First-principles data

According to GGA-PBE, Zr(Sr) in SrGa₂H₂ (P3̄m1) (1/8 substitution) has a lattice parameter a of 4.380 angstrom, a unit-cell parameter c of 4.668 angstrom, an average nearest-neighbor distance at the 6-coordinate dopant site of 2.202 angstrom and a per-atom volume change ΔV/V_0 of -3.831 %. At the GGA-PBEsol level, a freestanding sheet of NdLaTe₆ shows a lattice parameter a of 4.348 angstrom and a separation of the outermost nuclei along the surface normal of 9.222 angstrom. Experimentally, LaRu4P12 (Im-3) has a = 8.056 Å (filled skutterudite, Sn flux grown). According to r²SCAN, LaRu4P12 (Im-3) has a lattice parameter a of 8.085 angstrom. According to PBE+D3(BJ), InGaSSe (P-6m2) has a lattice parameter a of 3.809 angstrom and a unit-cell parameter c of 16.12 angstrom. Measurements on Be2C (Fm-3m) find a = 4.33 Å (CaF2 type). At the r²SCAN level, Be2C (Fm-3m) shows a lattice parameter a of 4.328 angstrom. At the GGA-PBEsol level, Ga₅AlN₅P (R3) shows a lattice parameter a of 5.683 angstrom and a unit-cell parameter c of 16.02 angstrom. According to GGA-PBE, Fe(Ni) in MnP-type NiSi (Pnma) (x_Fe = 25%) has a lattice parameter a of 5.313 angstrom, a b of 3.098 angstrom, a unit-cell parameter c of 5.872 angstrom, an average nearest-neighbor distance at the 10-coordinate dopant site of 2.490 angstrom and a per-atom volume change ΔV/V_0 of -1.134 %. According to r²SCAN, In₃ScAl₂N₆ (P31m) has a lattice parameter a of 5.869 angstrom and a unit-cell parameter c of 5.444 angstrom. Experimentally, PbSO3 (P21/m) has a = 4.542, b = 5.333, c = 6.413 Å (single crystal, X-ray diffraction, on the paper's own axes) and a density of 6.37 g/cm³ (scotlandite). At the r²SCAN level, scotlandite (PbSO₃) shows a lattice parameter a of 4.506 angstrom, a b of 5.341 angstrom, a unit-cell parameter c of 6.353 angstrom, a ρ_calc of 6.490 g cm⁻³, an average nearest-neighbor distance ⟨d_NN⟩ of 1.742 angstrom and a β (conventional cell) of 106.0 °. Experimentally, SiO2 (P3221) has a = 4.913, c = 5.405 Å (low quartz (α quartz)). According to r²SCAN, alpha-quartz SiO₂ (P3₂21) has a lattice parameter a of 4.920 angstrom and a unit-cell parameter c of 5.416 angstrom. According to GGA-PBE, ordered Cd₀.₅Mg₀.₅SnO₃ (R3) has a lattice parameter a of 5.456 angstrom, a unit-cell parameter c of 14.64 angstrom, a ρ_calc of 6.205 g cm⁻³, an average nearest-neighbor distance ⟨d_NN⟩ of 2.094 angstrom and an average distance between Mg and its 3 nearest neighbours of 2.105 angstrom. As measured, FeGe (P6/mmm) has a = 4.998, c = 4.051 Å (single crystal, 293 K, single-crystal X-ray diffraction). At the GGA-PBE level, hexagonal FeGe (P6/mmm) shows a lattice parameter a of 4.969 angstrom and a unit-cell parameter c of 4.058 angstrom. In the lab, SrZrO3 (Pnma) shows a = 5.817, b = 8.205, c = 5.796 Å (quoted experiment, on the paper's own axes). According to GGA-PBEsol, SrZrO3 (Pnma) has a lattice parameter a of 5.816 angstrom, a b of 8.163 angstrom and a unit-cell parameter c of 5.758 angstrom. According to GGA-PBEsol, Ge6S3Se2Te (P3m1) has a lattice parameter a of 3.885 angstrom and a unit-cell parameter c of 19.41 angstrom. At the rev-vdW-DF2 level, SnZnSeTe (P3m1) shows a lattice parameter a of 4.153 angstrom and a unit-cell parameter c of 16.23 angstrom. According to GGA-PBEsol, Cd(Al) (next to 4 As) in ordered Ga₀.₅Al₀.₅Sb₀.₂₅As₀.₇₅ (C2) (1/12 substitution) has a lattice parameter a of 8.216 angstrom, a b of 11.64 angstrom, a unit-cell parameter c of 4.078 angstrom, an average nearest-neighbor distance at the 4-coordinate dopant site of 2.616 angstrom and a per-atom volume change ΔV/V_0 of 0.575 %.